- YFe2Si2 [I4/mmm], +2% biaxial strain in the (001) plane: WC calculated band gap 0.00 eV
- BaPbTi2O6 [Amm2, No. 38]: LDA calculated band gap 2.22 eV
- WNbMo2 [P2/m, No. 10]: WC calculated band gap 0.00 eV
- Ga2AlN3 [Cm, No. 8], under biaxial strain of -0.75% in the (001) plane: HSE06@PBE calculated band gap 3.96 eV; vs experiment: Ga2AlN3 (alloy, P63mc): band gap 4.09 eV (film, photoluminescence peak)
- bismuth-IV [Cmce, No. 64], +1.5% biaxial (100) strain at constant perpendicular cell length: PBEsol calculated band gap 0.00 eV; vs experiment: Bi (phase not stated): band gap 0.8 eV (monolayer, planar honeycomb bonded to SiC(0001), topologically nontrivial gap)
- PbS (lead sulfide), 2D sheet: LDA calculated band gap 1.50 eV
- B3P2Sb [Cmc2_1, No. 36]: PBEsol calculated band gap 0.37 eV
- HfZrRuN3 [P-3m1, No. 164], in the unit cell of HfZrNbN3: revPBE calculated band gap 0.00 eV
- Ru2Ni2CuAl5 [P2/m, No. 10]: revTPSS calculated band gap 0.00 eV
- AlB3P4 [Amm2, No. 38]: HSE06 calculated band gap 1.07 eV
- Cs2Pb2Cl3Br3 [P-4m2]: HSE06@PBE calculated band gap 2.22 eV; vs experiment: CsPbBr1.5Cl1.5 (alloy, Pnma): band gap 2.6 eV (diffuse reflectance)
- GaAl2Sb3 [P3m1], -1.2% uniaxial strain along [0001]: GW (G0W0 from PBE) calculated band gap 0.71 eV
- Mo3Nb3Al2C4 [P-3m1, No. 164], -1.5% uniaxial deformation along [11-20], cell otherwise fixed: PBE calculated band gap 0.00 eV
- MnBi2Te4, 2D sheet: HSE06 calculated band gap 1.47 eV
- 4H-silicon carbide, +2% uniaxial deformation along [11-20], cell otherwise fixed: HSE03 calculated band gap 2.77 eV; vs experiment: unstrained SiC (4H, P63mc): band gap 3.2 eV (300 K)
- GeSi5 [P3m1, No. 156], at 3 GPa: PBEsol0 calculated band gap 1.70 eV
- Ge3Si3N8 [P-6], +3% uniaxial strain along [1-100]: HSE06 calculated band gap 4.44 eV
- wurtzite magnesium telluride [P6_3mc, No. 186], under biaxial strain of -3% in the (0001) plane: HSE06@PBE calculated band gap 3.23 eV; vs experiment: unstrained MgTe (β, wurtzite, P63mc): band gap 3.49 eV (direct)
- CoNiSi4 [R-3m, No. 166], ε_[11-20] = +0.75%, uniaxial: optB88-vdW calculated band gap 0.00 eV
- CdHgZn2S4 [P3m1], +3% biaxial strain in the (0001) plane, other dimensions held: HSE06@PBE calculated band gap 1.57 eV
- RuCo [C2/m, No. 12], ε_[010] = +0.75%, uniaxial: PBE calculated band gap 0.00 eV
- TiSiO4 [P4122]: PBE+U calculated band gap 3.76 eV
- ordered CuCl0.5I0.5 [Pmc2_1, No. 26]: GFN1-xTB (tight binding) calculated band gap 2.14 eV
- CaMg2Bi2 [P-3m1, No. 164], under biaxial strain of -0.5% in the (0001) plane: HSE06@PBE calculated band gap 1.25 eV